{"formula": "Co1 Fe1 Mn2 P2", "sg": "Pmc2_1, No. 26", "case": "(010) surface plane", "xc": "r²SCAN", "specific surface energy [J/m2]": 1.94}
{"formula": "N4 Ti5 Y1", "sg": "C2/m, No. 12", "xc": "r²SCAN", "V/N [A^3/atom]": 12.4}
{"formula": "Se4 Sr3 Zn1", "sg": "P-43m, No. 215", "xc": "HSE06", "theoretical minimum vertical gap between the valence and conduction bands [eV]": 2.57}
{"formula": "Ba2 La1 O6 Sb1", "sg": "R-3, No. 148", "case": "(01-12) surface plane", "xc": "r²SCAN", "EA (semi-local DFT) [eV]": -0.23, "VBM depth below vacuum (semi-local functional) [eV]": 4.75}
{"formula": "Rh3 Ru4", "sg": "P6_3/m, No. 176", "xc": "r²SCAN", "V/N [A^3/atom]": 13.6}
{"formula": "Sb1 Se1 Th1", "sg": "P4/nmm, No. 129", "xc": "r²SCAN+rVV10", "D_calc [g/cm3]": 9.02, "cohesive energy per atom [eV per atom]": 5.42, "D(EF) [per eV per atom]": 0.434}
{"formula": "In3GaO6", "sg": "R-3", "xc": "HSE06", "theoretical minimum vertical gap between the valence and conduction bands [eV]": 3.07, "theoretical Eg^SOC [eV]": 2.99}
{"formula": "Hf7 O56 P16 Rh1", "sg": "P1, No. 1", "xc": "r²SCAN0", "E_f [eV per atom]": -2.83}
{"formula": "Au1 Ge1 Te1", "sg": "P2_13, No. 198", "xc": "r²SCAN+rVV10", "D_calc [g/cm3]": 9.51, "energy relative to competing phases [meV/atom]": 15, "cohesive energy per atom [eV per atom]": 3.50, "D(EF) [per eV per atom]": 0.42}
{"formula": "Nd2 O12 W3", "sg": "Pbcn, No. 60", "xc": "r²SCAN", "G [GPa]": 13, "modulus of elasticity [GPa]": 34}
{"formula": "Ca1 O9 Sr2 Ti3", "sg": "P4/mmm, No. 123", "xc": "r²SCAN+rVV10", "D_calc [g/cm3]": 4.77, "energy relative to competing phases [meV/atom]": 24, "cohesive energy per atom [eV per atom]": 6.59}
{"formula": "TaNi2Se3", "sg": "P21/m", "xc": "r²SCAN+rVV10", "remark": "the magnetic order is undecided", "maximum on-site magnetic moment [Bohr magnetons]": 0.23, "μ0M [T]": 0.00, "unsigned degree of spin polarisation at EF [%]": 0.00, "magnetic energy difference ΔE = E_other − EFM (lowest-energy other order) [meV per magnetic atom]": -2}
{"formula": "Bi2 Mg4 O9", "sg": "P-3c1, No. 165", "xc": "an optimally tuned hybrid with spin-orbit coupling", "theoretical band gap [eV]": 3.72}
{"formula": "La1 Mo2 O8 Tl1", "sg": "I-4, No. 82", "case": "(112) surface plane", "xc": "r²SCAN", "specific surface energy [J/m2]": 0.35}
{"formula": "Co1 Nd1 Si2", "sg": "Cmcm, No. 63", "case": "(101) surface plane, no spin", "xc": "r²SCAN", "vacuum work function [eV]": 3.85}
{"formula": "σ-Ni2P2O7", "xc": "r²SCAN+U", "magnetic moment per atom [Bohr magnetons per atom]": 0.00}
{"formula": "Ti3Re2Ga", "sg": "P4/mmm", "xc": "r²SCAN", "magnetic moment per atom [Bohr magnetons per atom]": 0.00}
{"formula": "Ba1 Ir1 O3", "sg": "C2/c, No. 15", "case": "(010) surface plane", "xc": "r²SCAN", "specific surface energy [J/m2]": 0.81}
{"formula": "hcp Zr", "case": "(20-21) surface plane", "xc": "r²SCAN+rVV10", "vacuum work function [eV]": 3.80, "experimental value": "Zr (P63/mmc): work function = 4.05 eV (photoelectric measurement)"}
{"formula": "Ba8 Cr7 F40 Sc1", "sg": "P1, No. 1", "xc": "r²SCAN+U", "E_f [eV per atom]": -3.69}
{"formula": "Bi1 In7 P8 S8 Zn8", "sg": "R3m, No. 160", "xc": "B3LYP", "theoretical band gap [eV]": 1.38}
{"formula": "Cu4 Nd3 Sn4", "sg": "Immm, No. 71", "xc": "r²SCAN", "E_f [eV per atom]": -0.58}
{"formula": "Ge1 Ir1 Na1", "sg": "Pnma, No. 62", "case": "(101) surface plane", "xc": "r²SCAN", "vacuum work function [eV]": 2.69}
{"formula": "Br1 La1 O1", "sg": "P4/nmm, No. 129", "xc": "HSE06", "E_f [eV per atom]": -3.17}